PBEsol gives C40 TaSi2 a transverse speed of sound in a polycrystal of 4.072 km/s and an elastic Debye temperature of 551.0 K. Measurements on it find a Debye temperature of 552 K (from elastic constants, resonant ultrasound).